- NaAgB2Se4 (space group I422): WC calculated smallest direct gap 1.036 eV
- chalcopyrite AGS, initial symmetry I-42d: PBE lattice constant a 5.772 Å, lattice constant c 10.62 Å, density 4.540 g/cm³, mean distance to the nearest neighbour 2.378 Å, shortest distance from Ag to another atom 2.563 Å; vs experiment: a = 5.754, c = 10.295 Å (diffraction), density 4.72 g/cm³ (chalcopyrite, X-ray)
- Lu2In3Zn3 (space group Pmm2): WC (remark: doubtful) density of states within about 0.2 eV of the Fermi level 0.417 states/eV per atom
- Mg3Zn5S7Se (space group P3m1): PBE+D4 mean electron mass 0.19 m_e